Simulation summary

Formula & Symmetry & Functional & Heat of formation [eV/atom] & observed \\
\hline
YSn3As4 & P4/mmm & r2SCAN & -0.43 & - \\
CaC$_{6}$ & No. 191 & r2SCAN & -0.06 & - \\
CdSnI$_{4}$ & No. 51 & optB86b-vdW & -0.50 & - \\
CsNaLi3Cl5 & Amm2 & r2SCAN & -2.08 & - \\
CaNd$_{3}$ON$_{3}$ & No. 123 & PBE & -1.69 & - \\
NaSnBiAs$_{2}$ & No. 160 & r²SCAN+rVV10 & -0.28 & - \\
Sr(HF)$_{2}$(HF$_{2}$)F & No. 54 & r2SCAN & -2.54 & - \\
Y(CO$_{3}$)(OH) & No. 38 & r2SCAN & -2.28 & - \\
Cs$_{3}$VSe$_{4}$ & No. 62 & r²SCAN+rVV10 & -1.33 & - \\
Ti$_{4}$CoGa$_{5}$ & No. 123 & r2SCAN & -0.45 & - \\
ordered NaCd$_{0.5}$Zn$_{0.5}$F$_{3}$ & No. 146 & LDA & -2.61 & - \\
ZnSb$_{2}$O$_{3}$Cl$_{2}$ & No. 62 & optB86b-vdW & -1.39 & - \\
Sr2Mg2SbAs3 & Imm2 & r²SCAN+rVV10 & -1.00 & - \\
rhombohedral LaNiO$_{3}$ & - & r²SCAN+U & -2.48 & - \\
LiAuPo & P63/mmc & r²SCAN+rVV10 & -0.29 & - \\
RhHg$_{2}$ & No. 139 & r2SCAN & 0.14 & RhHg2 (P4/mmm): formation enthalpy -13.6 kcal/mol (vapour pressure) \\
Sr$_{2}$(CO$_{3}$)(SeO$_{3}$) & No. 11 & PBEsol & -2.15 & - \\
Na$_{8}$HfMo$_{6}$O$_{24}$ & No. 14 & r2SCAN & -2.33 & - \\
Lu2BiThO4 & P4/mmm & r2SCAN & -3.33 & - \\
LiHF2 & I-4m2 & r2SCAN & -2.42 & LiHF2 (R-3m): formation enthalpy -942.5 kJ/mol (298.15 K, National Bureau of Standards evaluation of thermochemical data) \\
bismite (bismuth sesquioxide) & - & r2SCAN & -1.28 & formation enthalpy -574 kJ/mol, or -1.19 eV/atom (monoclinic, 298 K) \\
Tl2Te & P63/mmc & HSE06+D3 & -0.21 & Tl2Te (C2/c): formation enthalpy -92 kJ/mol (298 K) \\
LaMg$_{2}$In & No. 225 & r2SCAN & -0.27 & - \\
In2TaSe2 & R3m & r²SCAN+rVV10 & -0.59 & - \\
YNbB4 & P6/mmm & r2SCAN & -0.79 & - \\
ZrCuSi & No. 194 & PBEsol & -0.70 & - \\
CuMoF6 & P-1 & r²SCAN+U & -2.40 & - \\
Laves phase Ti$_{2}$Ni$_{3}$Si & - & r2SCAN & -0.64 & - \\
InBO3 & R32 & optB86b-vdW & -2.10 & - \\
GeF$_{3}$ & No. 148 & r²SCAN+rVV10 & -2.45 & - \\
RbSnBi & P-6m2 & r²SCAN+rVV10 & -0.34 & - \\
CsCu$_{3}$S$_{2}$ & No. 164 & r2SCAN & -0.62 & - \\